C2H3N5O2 (P212121): calculated and measured properties

### Volume
| source | value | notes |
|---|---|---|
| r²SCAN+rVV10 | 9.21 Å³/atom | calculated |
| DFT (LDA) | 8.81 Å³/atom | calculated |
| rVV10 | 9.515 Å³/atom | calculated |
| expt. | 9.82 Å³/atom | 293 K, diffraction |